Simulation summary

FeSi-type cobalt monosilicide / PBEsol / E_form -0.74 eV/atom; vs measured: formation enthalpy = -100 kJ/mol (298 K)
PbF2 (P42/mnm) / PBE (remark: doubtful: it includes the strain energy of another functional's geometry) / E_form -2.36 eV/atom; vs measured: PbF2 (phase not stated): formation enthalpy = -158.5 kcal/mol (single crystal, 298 K)
chalcopyrite ZnSiSb2 / revPBE+D3 (remark: doubtful: it includes the strain energy of another functional's geometry) / E_form 0.09 eV/atom
Ga2SeS (No. 160) / PBE+D3(BJ) / E_form -0.63 eV/atom
germanium disulfide (No. 136) / PBEsol / E_form -0.06 eV/atom; vs measured: GeS2 (P21/c): formation enthalpy = -125 kJ/mol, or -0.431 eV per atom (at 298 K, by fluorine bomb calorimetry)
PdPtTe2Se2 (No. 6) / r2SCAN (remark: doubtful: it includes the strain energy of another functional's geometry) / E_form -0.38 eV/atom
Mn2ZnTe3 (No. 164) / PBE / E_form -0.14 eV/atom
GaScY6N8 (No. 12) / r2SCAN (remark: doubtful: it includes the strain energy of another functional's geometry) / E_form -1.74 eV/atom
WMoTe4 (P-6m2) / rSCAN (remark: doubtful: it includes the strain energy of another functional's geometry) / E_form -0.21 eV/atom
PdNi7 (No. 225) / PBEsol / E_form 0.04 eV/atom
CaZnO2 (R3m), R3m order with 38% unlike pairs / r2SCAN / E_form -2.32 eV/atom
Li3CuB4C4 (P2/m) / PBE / E_form -0.25 eV/atom
CuHgO2 (P3m1) / RPBE / E_form -0.24 eV/atom
PdCoMo2Si2 (No. 166) / PBEsol / E_form 0.26 eV/atom
tin nitride (No. 220) / r²SCAN+D3(BJ)+SOC / E_form 0.17 eV/atom
paraelectric lithium niobate / PBEsol / E_form -2.65 eV/atom; vs measured: LiNbO3 (rhombohedral, R3c): formation enthalpy = -1342 kJ/mol (powder, 298 K, oxide melt solution calorimetry with thermochemical cycle)